DFT results

monoclinic IrMnO4 (space group P2/m), (100) biaxial strain, ε = -2% by r²SCAN+SOC (remark: doubtful) => net magnetic moment 0.38 μB/atom
hexagonal AuAgCs2S2 (space group P-6m2), P-6m2 configuration, 0% heteroatomic pairs by HISS+SOC => calculated band gap 0.71 eV
tetragonal SnCo2Pd5 (space group I4/mmm) by LDA => net magnetic moment 0.55 μB/atom
La3Cu2Sn4 (space group C2/m), -1% biaxial strain in the (100) plane by r²SCAN => volume 26.4 Å³/atom
hexagonal ZnTe (space group P63/mmc) by PBEsol => volume 28.1 Å³/atom; vs lab value: ZnTe (F-43m): volume = 28.08 Å³/atom (diffraction)
orthorhombic Sn2Co2Pd (space group Pmma) by PBEsol => volume 15.4 Å³/atom
Au4MnNiGe2S8 (space group Amm2) by TM => density of states within about 0.4 eV of the Fermi level 0.376 states/eV per atom, spin polarisation near the Fermi level 8.45 %, largest spin moment on one atom 4.119 μB
trigonal GaV6Ta4Si (space group P-3m1) by PBEsol => volume 14.4 Å³/atom